Pd5V(010) (space group Cmmm) (5.7 Å thick layer) was studied in HISS, where its calculated band gap Eg equals 0.0 eV.
orthorhombic CrB(100) (5.8 Å thick layer) was studied in HSE, where its calculated band gap Eg equals 0.0 eV. Measurements on bulk CrB (orthorhombic, Bf type, Cmcm) find a band gap of 0 eV (metallic, no gap).
Cu2TlCsCl4(100) (space group I222) (7.4 Å thick layer) was studied in HSE, where its calculated band gap Eg equals 4.6 eV.
In4La3Mg2(010) (space group C2/m) (7.4 Å thick layer) was studied in SG4, where its calculated band gap Eg equals 0.0 eV.
Within HSE, M-type TaYO4 is found to have a calculated band gap Eg of 5.7 eV. In the lab, TaYO4 (C2/c) shows a band gap of 5.0 eV (transmittance).
Within r²SCAN0, CdTl2GeSe4 (space group I-42m) is found to have a calculated band gap Eg of 2.1 eV. In the lab, it shows a band gap of 1.71 eV (tetragonal).
Ti3Pt2NiSi3 (space group Imm2) was studied in r²SCAN+rVV10, where its calculated band gap Eg equals 1.0 eV.
Within MS0, AlGa2Ca4(0001) (space group R-3m) (16.7 Å thick layer) is found to have a calculated band gap Eg of 0.0 eV.
Within HSE, NiCoFe3Mn(110) (space group P4mm) (3.5 Å thick layer) is found to have a calculated band gap Eg of 0.0 eV.
Within HSE12, Al3RhNb2(10-10) (space group P63/mmc) (9.0 Å thick layer) is found to have a calculated band gap Eg of 0.0 eV.
Within SG4, Ta2C (space group P-31m) is found to have a calculated band gap Eg of 0.0 eV. In the lab, Ta2C (hexagonal) shows a band gap of 0 eV (metallic, no gap).
SrHN(001) (space group Cmcm) (10.8 Å thick layer) was studied in HISS, where its calculated band gap Eg equals 2.6 eV.
HfZrRe4 (space group P63mc) was studied in DFT-LDA, where its calculated band gap Eg equals 0.0 eV.
A (001) film of RuNiSi (about 10 Å thick (on the ordered crystal's own axes), with Co for the outermost Ni) was studied in HISS, where its calculated band gap Eg equals 0.0 eV.
Within HSE, Cu3Sc2InO6 (space group C2/m) is found to have a calculated band gap Eg of 3.2 eV.
Within HSEsol, a thin (11-20)-oriented layer of GaAuZr (ca. 9 Å thick, outermost gold exchanged for silver) is found to have a calculated band gap Eg of 0.0 eV.